Calculations on a 2D slab of As2S3 (P2_1/c) (thickness of 2 layers) with HSE06@PBE yield a valence band maximum below the vacuum level of 6.25 eV. Calculations on Li2Ag3Au3 (P-6m2) with DFT-PBEsol yield a mean density of states in a window of roughly ±0.4 eV centred on E_F of 0.267 states/eV per atom. Calculations on a neutral Te vacancy defect (Vac_Te) (next to 6 Ge) in ScGe2SbTe5 (P3m1) (36-atom cell, chemical potentials of the pure elements) with SevenNet-0 (machine-learned potential) (remark: doubtful: it includes the strain energy of another functional's geometry) yield an E_f of 1.54 eV. With WC, we obtain for a Mn-on-Sc substitution (Mn_Sc) in ordered Sc0.8In0.2N (I4/m) (site fraction 1/12) (remark: doubtful: the moment doesn't fit the electron count, so bands are partly filled on this k-mesh) a net magnetic moment of the simulation cell (spin only) of 2.654 μB and a largest local magnetic moment (spin contribution) of 2.888 μB. With SCAN, we obtain for a sheet of 3R-WS2 (R3m) (4 layers) (remark: doubtful) a valence band maximum below the vacuum level of 5.16 eV. As measured, WS2 (R3m) has an ionisation energy of 5.74 eV (film, 1 layer). With DFT-r2SCAN, we obtain for C54-TiSi2(001) (10.7 Å thick layer) an E_vac − E_F of 3.70 eV. Measurements on TiSi2 (Fddd) find a work function of 4 eV. Calculations on HfZr2CN2 (Imm2) with DFT-PBE yield a unit cell dimension a of 3.265 Å, a unit cell dimension b of 4.607 Å, a unit-cell parameter c of 9.819 Å, a density of 9.015 g/cm3, a ⟨d_NN⟩ of 2.294 Å and a shortest interatomic distance of 2.274 Å. With DFT (LDA), we obtain for Ca3Ag3P2As (P-62m) a theoretical electronic band gap of 0.00 eV. With WC, we obtain for a neutral Ba vacancy defect (Vac_Ba) in tetragonal perovskite BaTiO3 (40-atom cell, chemical potentials of the pure elements) (remark: doubtful: it includes the strain energy of another functional's geometry) an E_f of 9.50 eV. Calculations on Fe3NiAsP (Pmn21) with DFT-r2SCAN (remark: doubtful: it includes the strain energy of another functional's geometry) yield a formation energy from the elements of -0.17 eV per atom. With DFT-r2SCAN, we obtain for the (101) surface of Sc2BiO4Br (P4/mmm) (3.6 Å film) a valence band maximum below the vacuum level of 5.94 eV. Calculations on a (001)-oriented film of BaAgO2 (~9 Å thick, indexed on the ordered crystal's axes, outermost Ba replaced by Mg) with HSEsol yield a theoretical lowest direct band-gap energy E_dir of 1.891 eV. Calculations on ordered Sb2Se0.25S2.75 (Pm) with PBE+D3(BJ) yield a mean nearest-neighbour distance of Se of 2.715 Å and a mean nearest-neighbour distance of S of 2.547 Å. Calculations on Na6AuAgO4 (Cmmm) with DFT-PBE (remark: doubtful) yield an average electron effective mass of 0.98 m_e. Calculations on a neutral N vacancy defect (Vac_N) in InGaNAs (P3m1) (36-atom host supercell) with DFT-PBE yield a mean density of states in a window of roughly ±0.4 eV centred on E_F of 0.147 states/eV per atom. Calculations on Li2LuCl5(100) (I4/m) (4.0 Å thick layer) with HSE06@PBE yield an electron affinity of 4.13 eV. With HSE06@PBE, we obtain for InGaS3(010) (Cc) (6.7 Å thick layer) a theoretical electronic band gap of 2.67 eV. In experiments on bulk InGaS3 (P61), the band gap is 2.73 eV (imaging spectroscopic ellipsometry). Calculations on FeCo2Pt (C2/m) with EAM (force field) (remark: without LO-TO splitting) yield a highest Γ-point phonon frequency of 285 cm-1. Calculations on InBiSbAsSeTe5 (Pm) with SevenNet-l3i5 (machine-learned potential) (remark: doubtful: it includes the strain energy of another functional's geometry) yield a formation energy referenced to the Pm phases of Bi2SbAsSeTe5 and In2SbAsSeTe5 of -3.946 meV per atom. With rev-vdW-DF2, we obtain for Si3GeCSn (Cm) (remark: doubtful) a mean density of states in a window of roughly ±0.4 eV centred on E_F of 0.144 states/eV per atom. Calculations on a 2D slab of MgZnAsCl (P3m1) (layer number N = 1) with PBE+D3(BJ) (remark: doubtful) yield a valence band maximum below the vacuum level of 2.80 eV. Calculations on a neutral Ge vacancy defect (Vac_Ge) in ordered Ge0.25Si0.75 (P3m1) (36-atom host supercell) with DFT-HSE06 yield a net magnetic moment of the simulation cell (spin only) of 0.000 μB and a largest local magnetic moment (spin contribution) of 0.000 μB. Calculations on NaBiS2(11-20) (R-3m) (8.1 Å thick layer) with PBE+D3(BJ) yield an electron affinity of 2.69 eV. Calculations on neutral antisite Fe on the Li sublattice (Fe_Li) (next to 1 As, 4 Fe and 4 P) in ordered LiFeP0.5As0.5 (Cmm2) (biaxially strained by +1% in the (110) plane, supercell of 24 atoms, pure-element chemical potentials) with DFT-PBEsol yield an E_f of 1.43 eV.